DFT results

Calculations on Ba2Ge3Pd2Si3 (C2) with HSE06 yield a density of electronic states g(E) within roughly 0.4 eV on either side of the Fermi level of 0.297 states/eV per atom, a highest Gamma-point phonon wavenumber of the calculated cell of 304.0 cm-1 and an energy relative to the composition-weighted average of BaPdSi3 and BaPdGe3 in their I4mm forms of 7.949 meV atom⁻¹.

With PBEsol, we obtain for AlIn3N4 (R-3m) a calculated energy band gap of 0.84 eV.

With r²SCAN, we obtain for Cs2S4SrZn2 (C2/m) an average electron effective mass of 0.31 m_e.

Calculations on Ag3InSr2 (Cm) with r²SCAN+SOC yield a ΔH_f of -0.35 eV/atom.

With r²SCAN, we obtain for Mg2Se4TeZn3 (Imm2) an average volume per atom of 25.3 A^3/atom.

With PBEsol+D3(BJ), we obtain for F6Ge4S (R3) (pressure: 3 GPa) a calculated direct band gap of 2.863 eV.

Calculations on Lu2SnSe (R-3m) with r²SCAN yield a lowest q = 0 optical phonon frequency ν_opt (minus sign if imaginary) of 84.67 cm-1.

With PET-OMAD-S (machine-learned potential), we obtain for Mg2ScY3 (P4/mmm) (under uniaxial strain of +3% in the [100] direction) a total energy per atom referenced to zero strain of 1.038 meV atom⁻¹ and a uniaxial stress (tension positive) of 0.382 GPa.

Calculations on Pd2PtZr (P4/mmm) with PBEsol yield an average volume per atom of 15.7 A^3/atom.

With r²SCAN, we obtain for HfNb2N (P4/nmm) a density of electronic states g(E) within roughly 0.2 eV on either side of the Fermi level of 0.768 states/eV per atom.

Calculations on In4P3As (R-3m) with HSE06 yield a density of electronic states g(E) within roughly 0.2 eV on either side of the Fermi level of 0.344 states/eV per atom, a Hill shear modulus of 39.86 GPa, a VRH-averaged elastic modulus E of 103.0 GPa, a c11 of 133.8 GPa, a c12 of 59.25 GPa and a c13 of 56.85 GPa.

With HSE06, we obtain for MAX-phase CGaMo2 (+1% (0001) biaxial strain) a calculated energy band gap of 0.00 eV. As measured, unstrained CGaMo2 (P63/mmc) has a band gap of 0 eV (a metal, no gap).

Calculations on ClGeN3 (P21/m) with PBEsol yield a calculated direct band gap of 3.024 eV.

Calculations on Ag2ClCs3 (P4/mmm) with r²SCAN (remark: doubtful) yield an average electron effective mass of 0.38 m_e.

With HSE06, we obtain for Nb3W2 (Fmmm) an average volume per atom of 16.9 A^3/atom.

Calculations on SrPtGe3 (I4mm) with BEEF-vdW yield an average volume per atom of 21.6 A^3/atom.

With PBEsol, we obtain for emplectite (BiCuS2) (under uniaxial strain of -1.6% in the [001] direction) (remark: without LO-TO splitting) a highest Γ-point phonon frequency of 325 cm-1.

Calculations on Cl4O2Rb2Ru (I4/mmm) (cell parameters taken from Cs2RuO2Cl4) with HSE06 yield a calculated direct band gap of 3.092 eV.

Calculations on MgIn2SnAs4 (I-42m) (+1% biaxial strain in the (001) plane) with evGW0@r²SCAN yield a calculated direct band gap of 0.818 eV.

Calculations on H4NNaS4W (I-4) with r²SCAN+D3(BJ) yield a hole effective mass (harmonic mean over directions) of 1.279 m_e.

Calculations on As4Au2Ba3Zn2 (P-3m1) (under uniaxial strain of -1.5% in the [1-100] direction) with PBEsol yield a total energy per atom referenced to zero strain of 1.499 meV atom⁻¹ and a uniaxial stress (tension positive) of -1.371 GPa.

With SevenNet-0 (machine-learned potential), we obtain for AlBi3Ga4P2 (R3m) an average volume per atom of 27.6 A^3/atom.

With r²SCAN, we obtain for Cu2HgSSeSiTe2 (Cm) a ΔH_f of -0.26 eV/atom.

With LDA, we obtain for BrClLuScSe2 (Pmm2) a compression modulus of 31 GPa.